Computed values

DFT (PBEsol) run on rhombohedral CsK₂Au₃Sb₂ (R3̄m) (remark: doubtful) finished: ε(0) = 16.3
DFT (LDA) run on Ti3Cu4 (I4/mmm), +2.4% biaxial strain in the (001) plane finished: density of electronic states g(E) within roughly 0.2 eV on either side of the Fermi level = 0.614 states/eV per atom, spin polarization near the Fermi level = 1.18 %, highest spin magnetic moment among all atomic sites = 0.169 Bohr magnetons [lab value: unstrained Ti3Cu4 (I4/mmm): ordered moment 0.17 μB (single crystal, for Ti, 5 K, single-crystal neutron diffraction)]
PET-MAD-S 1.6 (machine-learned potential) run on rhombohedral Ga₄AlN₂As₃ (R3m), +1% (0001) biaxial strain finished: V/N = 17.9 Å^3/atom
hybrid DFT (HSE06) run on trigonal YGeTaO₆ (P3̄1c) finished: V/N = 12.1 Å^3/atom
hybrid DFT (HSE06) run on NaCl-type GaTe, -0.5% [110] uniaxial strain finished: density of electronic states g(E) within roughly 0.2 eV on either side of the Fermi level = 0.387 states/eV per atom, average electron speed at the Fermi level = 11.65 10⁵ m/s
PBEsol+DMFT run on tetragonal Cr₂Co₃Cu (P4/mmm), lattice fixed to that of Cr₂Rh₃Cu finished: calculated band gap E_g = 0.00 eV
DFT (r2SCAN) run on tetragonal MgLa₂NiIn (P4/mmm), under +1.5% shear between [110] and [001] finished: ⟨d_NN⟩ = 2.785 Å, minimum first-shell coordination distance d_min of La = 2.650 Å, longest La–X distance (X = first-shell neighbor) = 2.650 Å
hybrid DFT (HSE06) run on SrZn2Au2Al2 (R-3m) (remark: without LO-TO splitting) finished: highest-frequency Γ mode without LO–TO splitting = 292 1/cm
hybrid DFT (HSE06) run on Pb5HgS6 (C2/m), -1.6% biaxial strain in the (001) plane finished: effective mass of electrons = 0.22 m₀
hybrid DFT (HSE06) run on Rb2LaReN4 (I-4) finished: effective mass of electrons = 0.65 m₀
DFT (LDA) run on orthorhombic Bi₂SbS₄ (Imma) (remark: doubtful: it relaxed to a cell whose proportions differ from the given one's by over 8%) finished: V/N = 25.4 Å^3/atom
PBEsol0 run on trigonal RbCaSbBr₆ (P312) finished: calculated band gap E_g = 4.53 eV
PET-OMat-S (machine-learned potential) run on cubic CuSnBi (P4̄3m) finished: longitudinal sound velocity v_l (polycrystalline) = 2.786 km s⁻¹, transverse acoustic velocity v_T in polycrystalline form = 1.035 km s⁻¹, Debye temperature from elastic constants = 119.7 K
AM05 run on TiRuCu (I4mm) finished: density of electronic states g(E) within roughly 0.2 eV on either side of the Fermi level = 0.899 states/eV per atom, average electron speed at the Fermi level = 2.361 10⁵ m/s
HSEsol run on trigonal Nb₂C (P3̄m1), under +2.4% shear between [11̄00] and [112̄0] finished: calculated band gap E_g = 0.00 eV [lab value: unstrained NbC0.5 (alloy, orthorhombic): band gap 0 eV (a metal, no gap)]
MACE-MPA-0 (machine-learned potential) run on trigonal Ga₃Al₃N₄Sb₂ (P3m1) finished: Hill-averaged shear modulus G_H = 29.69 GPa, Hill-averaged Young's modulus = 78.10 GPa, elastic tensor component C11 = 171.8 GPa, elastic tensor component C12 = 82.48 GPa, elastic tensor component C13 = 15.69 GPa, elastic tensor component C33 = 106.1 GPa